Simulation summary

PET-OMAD-S+D3(BJ) (machine-learned potential) gives Cs2Au2I3Cl3 (Fmm2, no. 42) (remark: without LO-TO splitting) a top zone-centre optical mode of 334 cm^-1. Measurements on unstrained ZnTe (F-43m) find a highest zone-centre phonon of 176.8 cm⁻¹ (inelastic neutron scattering at room temperature). PBE predicts that ZnTe (zinc telluride) (F-43m, no. 216) (+3% uniaxial strain along [110], other dimensions held) (remark: without LO-TO splitting) has a top zone-centre optical mode of 163 cm^-1. PBE gives Ca4PBiO (I4mm, no. 107) (+1% biaxial strain in the (100) plane) (remark: without LO-TO splitting) a top zone-centre optical mode of 360 cm^-1. PET-OMat-S (machine-learned potential) gives CrZnSe2 (chromium zinc selenide) (P3m1, no. 156) (remark: without LO-TO splitting) a top zone-centre optical mode of 224 cm^-1. GFN1-xTB (tight binding) predicts that RuNi3Si4 (ruthenium nickel silicide) (Pm, no. 6) (remark: without LO-TO splitting) has a top zone-centre optical mode of 353 cm^-1. Experimentally, HgTe (zinc blende, F-43m) has a highest zone-centre phonon of 116 cm⁻¹ (film, 1.5 K, resonant Raman scattering). LDA predicts that wurtzite HgTe (P63mc, no. 186) (-0.75% biaxial strain in the (11-20) plane) (remark: without LO-TO splitting) has a top zone-centre optical mode of 144 cm^-1. PET-OMAD-S (machine-learned potential) gives ScGaN2 (P3m1) (on the lattice of InGaN2) (remark: without LO-TO splitting) a top zone-centre optical mode of 587 cm^-1. PET-OMAD-S (machine-learned potential) gives B2 ScAl (+1.5% biaxial strain in the (111) plane) (remark: without LO-TO splitting) a top zone-centre optical mode of 292 cm^-1. As measured, As (R-3m) has a highest zone-centre phonon of 257 cm⁻¹ (A7, A1g mode, approximate, Raman spectroscopy). PBE predicts that rhombohedral As (remark: without LO-TO splitting) has a top zone-centre optical mode of 243 cm^-1. PBE predicts that GaAlPSb (R3m, no. 160) (remark: without LO-TO splitting) has a top zone-centre optical mode of 362 cm^-1. When GaP (F-43m) is measured, the highest zone-centre phonon is 366 cm⁻¹ (300 K, infrared reflectivity). PBE predicts that zinc-blende GaP (F-43m) (remark: without LO-TO splitting) has a top zone-centre optical mode of 345 cm^-1. PW91 gives wurtzite CdSe (P63mc) (+1.6% biaxial strain in the (0001) plane, other dimensions held) (remark: without LO-TO splitting) a top zone-centre optical mode of 176 cm^-1. PET-OMat-S (machine-learned potential) gives a sheet of ordered In0.5Ga0.5Se (+1.6% uniaxial strain in its plane, at right angles to a shortest lattice vector, other dimensions held) (remark: without LO-TO splitting) a top zone-centre optical mode of 249 cm^-1. LDA gives fluorite-type Al2Cu (-3% biaxial strain in the (001) plane, other dimensions held) (remark: without LO-TO splitting) a top zone-centre optical mode of 343 cm^-1. PET-MAD-S 1.6+D3(BJ) (machine-learned potential) gives AlBN2 (P-4m2, no. 115) (+3.6% shear strain between [100] and [001]) (remark: without LO-TO splitting) a top zone-centre optical mode of 972 cm^-1. rVV10 gives GeBi3SbSe7 (P3m1, no. 156) (remark: without LO-TO splitting) a top zone-centre optical mode of 184 cm^-1. PET-MAD-S 1.6 (machine-learned potential) predicts that ordered In0.5Ga0.5Sb (P3m1, no. 156) (+4.5% shear strain between [11-20] and [1-100]) (remark: without LO-TO splitting) has a top zone-centre optical mode of 206 cm^-1. r2SCAN gives InGaAlSb3 (indium gallium aluminum antimonide) (P3m1, no. 156) (remark: without LO-TO splitting) a top zone-centre optical mode of 318 cm^-1. Experiment gives KNbO3 (R3m) at ambient pressure a highest zone-centre phonon of 600 cm⁻¹ (A1(TO) frequency). PBEsol gives rhombohedral KNbO3 (at 6 GPa) (remark: without LO-TO splitting) a top zone-centre optical mode of 570 cm^-1. PBE predicts that HfSnSi2O8 (I-4m2, no. 119) (-3.6% biaxial strain in the (001) plane, other dimensions held) (remark: without LO-TO splitting) has a top zone-centre optical mode of 1071 cm^-1. LDA predicts that ordered AlP0.5Sb0.5 (R3m, no. 160) (remark: without LO-TO splitting) has a top zone-centre optical mode of 420 cm^-1. EAM (force field) predicts that Mg7Zr (Fm-3m) (remark: without LO-TO splitting) has a top zone-centre optical mode of 300 cm^-1. PET-OMat-S (machine-learned potential) predicts that intermetallic ZrNbAu2 (Amm2, no. 38) (remark: without LO-TO splitting) has a top zone-centre optical mode of 173 cm^-1. GFN1-xTB (tight binding) gives dhcp Pd (+3% biaxial strain in the (0001) plane, other dimensions held) (remark: without LO-TO splitting) a top zone-centre optical mode of 168 cm^-1. r2SCAN predicts that CsCl-type MgPd (remark: without LO-TO splitting) has a top zone-centre optical mode of 243 cm^-1. PBE+D3(BJ) predicts that CdTeMoO6 (P-421m) (remark: without LO-TO splitting) has a top zone-centre optical mode of 930 cm^-1. optB88-vdW gives 1T-PdTe2 (remark: without LO-TO splitting) a top zone-centre optical mode of 155 cm^-1. As measured, C (Fd-3m) has a highest zone-centre phonon of 1332 cm⁻¹ (diamond, single crystal, T2g, Raman). PBEsol gives cubic diamond (C) (remark: without LO-TO splitting) a top zone-centre optical mode of 1307 cm^-1. PBEsol gives GeSi5 (P3m1, no. 156) (at 3 GPa) (remark: without LO-TO splitting) a top zone-centre optical mode of 515 cm^-1. r²SCAN+D4 gives Ga3AlP2As2 (Cm) (+1.5% uniaxial strain along [001]) (remark: without LO-TO splitting) a top zone-centre optical mode of 437 cm^-1. SevenNet-l3i5 (machine-learned potential) predicts that CaPd2As2 (I4/mmm) (+3% biaxial strain in the (001) plane, other dimensions held) (remark: without LO-TO splitting) has a top zone-centre optical mode of 206 cm^-1. Measurements on ZrGeO4 (I41/a) find a highest zone-centre phonon of 802 cm⁻¹ (powder, Raman spectroscopy). PBE gives ZrGeO4 (P4/nbm, no. 125) (remark: without LO-TO splitting) a top zone-centre optical mode of 751 cm^-1.